First-principles data

Formula  Space group  Functional  Atomic volume [Å³/atom]  experimental value
Nb  -  PET-OMat-S (machine-learned potential)  18.3  volume = 17.98 Å³/atom (diffraction)
SrCaPCl  P4/mmm  PBEsol  26.1  -
Pb$_{2}$SSe  P4/nmm  r²SCAN  28.1  -
HfZrN2  P-6m2  PBE  11.9  -
InGa$_{2}$AlP$_{3}$Sb  Pm  MACE-MPA-0+D3(BJ) (machine-learned potential)  23.4  -
EuCd$_{2}$As$_{2}$  P$\bar{3}$m1  PBE  25.5  -
Li4ICl3  Pm-3m  PBE  20.0  -
cotunnite-type CaH$_{2}$  Pnma  PBE  11.9  volume = 11.98 Å³/atom (diffraction)